Calculated properties

As measured, unstrained ZrTiO4 (orthorhombic, Pbcn) has a density of 5.15 g/cm³ (theoretical density from unit cell). We ran DFT (LDA) on monoclinic zirconium titanate (#4) ([010] axis strained uniaxially by -3%) and found that its a-axis lattice constant is 4.980 Å, its unit cell dimension b is 4.879 Å, its lattice parameter c is 5.144 Å, its mass per unit volume is 5.474 g/cm3, its average distance from each atom to its closest neighbor is 1.961 Å and its d<sub>min</sub>(Zr–first shell) is 2.018 Å.
Experimentally, TiC (Fm-3m) has a volume of 10.13 Å³/atom (diffraction). When rock-salt TiC (Fm-3m) is calculated with revPBE, the average volume per atom is 10.3 A^3/atom.
When Ge2C3 (R-3m) is calculated with DFT (PBEsol), the average DOS within approximately ±0.2 eV of the Fermi level is 0.192 states/eV per atom.
When tetragonal MnBaSb<sub>2</sub> (#139) is calculated with r2SCAN+rVV10, the net magnetization is 0.00 μB per atom.
When hexagonal CoCu<sub>2</sub>Ag (#187) is calculated with DFT (r2SCAN), the average DOS within approximately ±0.2 eV of the Fermi level is 0.532 states/eV per atom, the Fermi-surface average of v<sub>F</sub> is 5.401 10⁵ m/s, the spin polarization near E<sub>F</sub> is -42.59 % and the largest on-site spin moment is 1.947 Bohr magnetons.
We ran DFT (PBE) on Al3NbC4 (Cmmm) and found that its average DOS within approximately ±0.2 eV of the Fermi level is 0.523 states/eV per atom.
As measured, unstrained WS2 (P63/mmc) has a band gap of 1.35 eV (indirect). When hexagonal tungsten(IV) sulfide (#194) (-2% (0001) biaxial strain) is calculated with GW (G₀W₀@PBEsol), the calculated energy band gap is 1.38 eV.
We ran rev-vdW-DF2 on hexagonal SnMoTe<sub>4</sub> (#187) and found that its average DOS within approximately ±0.2 eV of the Fermi level is 0.379 states/eV per atom.